crystal & space group & case & functional & electron affinity [eV] & observed \\
\hline
In2CTe & R3m & (11-20) surface, 7.9 Å film & PBEsol+D3(BJ) & 4.06 & - \\
(11-20)-oriented CGe$_3$ surface & P3m1, trigonal & 8.9-Å-thick slab & vdW-DF-cx & 4.35 & - \\
(11-20)-oriented ordered Cd$_{0.5}$Zn$_{0.5}$Te surface & R3m, rhombohedral & 6.8-Å-thick slab & PBE0@PBE & 3.17 & - \\
(0001)-oriented corundum-type Ga$_2$O$_3$ surface & - & 6.7-Å-thick slab & HSE06@PBE & 3.67 & Ga2O3 (C2/m): electron affinity 4 eV \\
scandium zinc aluminum oxide (ScZnAlO$_4$) & R3m, rhombohedral & (11-20) surface plane, 6.4-Å-thick slab & GGA-PBE & 2.69 & - \\
SnSiO4 & Cmmm & (010) surface, 13.0 Å film & HSE06@PBE & 5.54 & - \\
α-GeSe & - & nanosheet, 4 ML & DFT-LDA & 4.00 & GeSe (Pnma): electron affinity 4.27 eV (ionisation energy less the band gap) \\
quartz (O$_2$Si) & P3$_1$21, trigonal & (0001) surface plane, 12.9-Å-thick slab & optB88-vdW & 4.89 & O2Si (amorphous): electron affinity 0.9 eV (300 K, approximate) \\